Ca2NiAgC in P4/mmm / hybrid DFT (HSE06) / density of states N(E) averaged over approximately EF ± 0.4 eV 0.298 states/eV per atom
ScZrRuAg in P4mm, (110) surface, 6.7 Å film / DFT-PBEsol / WF 3.98 eV
ScCu5Ga7 in Cm, Ga-site Si (SiGa) (next to 4 Cu, 9 Ga and 1 Sc), 1 out of 14 / DFT (r2SCAN) / cell parameter a 9.776 Å / b-axis length 8.723 Å / lattice constant c 5.121 Å / mean dopant–neighbour distance over the 14 closest atoms 2.879 Å / atomic volume change ΔΩ/Ω0 -0.194 %
In3Ga2PAs4 in Cm, (010) surface, 4.2 Å film / DFT-PBEsol / CBM depth below vacuum 3.65 eV
Y4N3 in I4/mmm, (100) surface, 4.9 Å film / hybrid DFT (HSE06) / WF 2.33 eV
TaMo in C2/m, (100) surface, 15.9 Å film / DFT (r2SCAN) / average nearest-neighbor distance 2.702 Å / slab thickness d between the centres of the outermost atoms 14.43 Å / shortest interatomic contact 2.613 Å
TiTa2NbMo4 in R-3m, (11-20) surface, 4.5 Å film / hybrid DFT (HSE06) / WF 4.61 eV
Ga4VO8 in C2/m, Ga-site Sn (Sn_Ga) (4-fold site), 1 out of 8 / DFT (r2SCAN) / cell parameter a 12.25 Å / b-axis length 3.067 Å / lattice constant c 9.557 Å / mean dopant–neighbour distance over the 4 closest atoms 1.945 Å / atomic volume change ΔΩ/Ω0 3.167 %
indium monotelluride (InTe) in R-3m, sheet, 2 layers thick / DFT (LDA) / calculated bandgap energy 0.77 eV; vs experiment: InTe (P63/mmc): band gap = 2.1 eV (film, 1 layer, scanning tunnelling spectroscopy)
silica (SiO2) in C2/m, Si-site Ga (GaSi) (site 2 of 3), 1 out of 12 / hybrid DFT (HSE06) / calculated largest gap near EF 6.566 eV / calculated HOMO-LUMO energy gap ΔEHL 0.428 eV / total spin magnetic moment of the cell 1 Bohr magnetons / maximum local spin moment 0.283 Bohr magnetons; vs experiment: undoped SiO2 (phase not stated): band gap = 8.95 eV
MgAsTe2Br in C2/m / AM05 / ΔHf -0.59 eV per atom
LaGa3 (100) surface in C2/m, 10.9 Å thick film / r2SCAN+SOC (remark: doubtful: it includes the strain energy of another functional's geometry) / surface energy 0.92 J/m^2
MgZnSeTe in R3m / PET-MAD-S 1.6 (machine-learned potential) / bulk modulus B0 47 GPa
HfPt3S8 in C2/m, sheet, 2 layers / rVV10 / cleaving energy 0.38 J/m^2
IGZO (InGaZnO4) in R3m, Zn-site Rh (RhZn), 1 out of 7 / DFT (LDA) (remark: doubtful: it includes the strain energy of another functional's geometry) / substitutional energy 4.27 eV
ScAgCuIn (110) surface in F-43m, 11.5 Å thick film / DFT-PBEsol / density of states N(E) averaged over approximately EF ± 0.2 eV 0.552 states/eV per atom
WCoGe in P31m, Ge-site As (AsGe) (9-fold site), 1 out of 9 / hybrid DFT (HSE06) (remark: doubtful: the cells may be in different spin or electronic states, so their differences needn't come from the stated change) / density of states N(E) averaged over approximately EF ± 0.4 eV 0.414 states/eV per atom / spin polarization near EF -21.76 % / total spin magnetic moment of the cell 12.53 Bohr magnetons
AgCuF6 in R-3 / hybrid DFT (HSE06) / net magnetization 0.00 μ_B/atom
PbSnSSe in P2_1/m, Se-site Br (BrSe), 1 out of 8 / hybrid DFT (HSE06) (remark: doubtful: the cells may differ in a second way, such as a distortion that only some of them made, so their differences needn't come from the stated change) / calculated largest gap near EF 0.511 eV / calculated HOMO-LUMO energy gap ΔEHL 0.000 eV
Pd3Ni (100) surface in I4/mmm, 7.6 Å thick film / PET-OMat-S (machine-learned potential) / surface energy 1.61 J/m^2
Ga3NAsSb in Imm2 / r2SCAN+SOC (remark: doubtful: it includes the strain energy of another functional's geometry) / ΔHf -0.06 eV per atom
Nb3S in Pm-3n / M06-SX / calculated bandgap energy 0.00 eV
B2 CoAl in Pm-3m, As substituting for Al, 6.25% As / DFT (r2SCAN) / cell parameter a 2.829 Å / mean dopant–neighbour distance over the 8 closest atoms 2.409 Å / atomic volume change ΔΩ/Ω0 0.870 %
Sr2CuP2O8 (001) surface in C2/m, 18.8 Å thick film / DFT (r2SCAN) (remark: not the ground state) / net magnetization 0.08 μ_B/atom
SrMg2Ag4 (100) surface in I4/mmm, 14.3 Å thick film / BLYP / WF 3.65 eV
CsAlSe2 in C2/c / DFT (LDA) (remark: doubtful: it includes the strain energy of another functional's geometry) / ΔHf -1.16 eV per atom
FeCo4Pt (10-10) surface in P6/mmm, 13.8 Å thick film / DFT-PBEsol / surface energy 2.58 J/m^2
Au2Zn2In (100) surface in P4/mbm, 3.9 Å thick film / hybrid DFT (HSE06) / WF 4.37 eV
TaNb2W8 (100) surface in C2/m, 7.8 Å thick film / DFT-PBEsol / density of states N(E) averaged over approximately EF ± 0.2 eV 0.947 states/eV per atom
Ba4ZnIn2 in I4/mmm / DFT-PBEsol / density of states N(E) averaged over approximately EF ± 0.4 eV 0.913 states/eV per atom
BeCd3S4 (100) surface in I-42m, 14.0 Å thick film / hybrid DFT (HSE06) / average nearest-neighbor distance 2.254 Å / slab thickness d between the centres of the outermost atoms 14.19 Å / shortest interatomic contact 2.025 Å
Pb2CdS2Se (010) surface in P1, 8.4 Å thick film / hybrid DFT (HSE06) / calculated bandgap energy 1.84 eV